First-principles data

We ran LAK on the scandium gallium nitride ScGaN<sub>2</sub> [R3m, no. 160] (remark: doubtful: it includes the strain energy of another functional's geometry) and found that its formation energy is -1.18 eV per atom.

When Heusler FeCo2Ge [Fm-3m] is calculated with optB88-vdW (remark: doubtful: it includes the strain energy of another functional's geometry), the formation energy is -0.08 eV per atom. In the lab, it shows a formation enthalpy of -46.39 kJ/mol (powder, 298 K, high-temperature direct synthesis calorimetry).

We ran RPA@r²SCAN on N2 Si1 Zn1 [R-3m, no. 166] and found that its formation energy is -0.48 eV per atom.

When the calcium silver antimonide CaAgSb [F-43m, no. 216] is calculated with r²SCAN-L, the formation energy is -0.69 eV per atom.

When the hafnium molybdenum germanide HfMoGe<sub>4</sub> [C2/m, no. 12] is calculated with LDA, the formation energy is -0.29 eV per atom.

When the cadmium mercury zinc sulfide CdHgZn<sub>2</sub>S<sub>4</sub> [R3m, no. 160] is calculated with r²SCAN+rVV10, the formation energy is -0.75 eV per atom.

When the beryllium zinc telluride Be<sub>3</sub>ZnTe<sub>4</sub> [P-43m, no. 215] is calculated with PET-OMAD-S+D3(BJ) (machine-learned potential), the formation energy is -0.29 eV per atom.

We ran PET-MAD-S 1.6 (machine-learned potential) on Mg6HgSe3Te4 [R3m] and found that its formation energy is -1.08 eV per atom.

When intermetallic MoRh<sub>2</sub>Al [I4/mmm, no. 139] is calculated with LDA (remark: doubtful: it includes the strain energy of another functional's geometry), the formation energy is -0.44 eV per atom.

When Al1 Ga1 Ge2 O8 Sr1 [P3, no. 143] is calculated with PBEsol, the formation energy is -2.26 eV per atom.

When Be1 Ga2 Se1 Te3 [P1, no. 1] is calculated with PBEsol, the formation energy is -0.38 eV per atom.

We ran PET-OMat-S+D3(BJ) (machine-learned potential) on AlInS3 [Cc] and found that its formation energy is -0.86 eV per atom.

When Cd3 S1 Se2 Te1 Zn1 [P1, no. 1] is calculated with PET-OMat-S (machine-learned potential), the formation energy is -0.59 eV per atom.

When the magnesium silver indium silicide MgAgInSi [Cm, no. 8] is calculated with HSE06 (remark: doubtful: it includes the strain energy of another functional's geometry), the formation energy is 0.09 eV per atom.

We ran LDA on As1 In1 S3 Se1 [P1, no. 1] and found that its formation energy is -0.25 eV per atom.

When the strontium lead oxide SrPbO<sub>2</sub> [Pmc2<sub>1</sub>, no. 26] is calculated with LDA, the formation energy is -2.28 eV per atom.

We ran LDA on KNaCdS2 [P2/c] and found that its formation energy is -0.89 eV per atom.

When intermetallic Mg<sub>2</sub>RuSn [P6<sub>3</sub>/mmc, no. 194] is calculated with rSCAN (remark: doubtful: it includes the strain energy of another functional's geometry), the formation energy is -0.20 eV per atom.

When the lutetium niobium selenide LuNbSe<sub>4</sub> [P2/c, no. 13] is calculated with PET-MAD-S 1.6 (machine-learned potential), the formation energy is -1.24 eV per atom.

When the magnesium mercury zinc sulfide MgHgZn<sub>2</sub>S<sub>4</sub> [R3m, no. 160] is calculated with PBEsol, the formation energy is -0.79 eV per atom.

When MgCdHg2Te4 [P-42m] is calculated with HSE06, the formation energy is -0.54 eV per atom.

We ran HSE06 on RbMg4P2Bi [R-3m] and found that its formation energy is -0.59 eV per atom.

We ran LDA on intermetallic SrTi<sub>2</sub>Ir<sub>3</sub> [P4/mmm, no. 123] (remark: doubtful: it includes the strain energy of another functional's geometry) and found that its formation energy is -0.59 eV per atom.

When At2 Cl2 Cs2 Pb1 [I4/mmm, no. 139] is calculated with LDA, the formation energy is -1.53 eV per atom.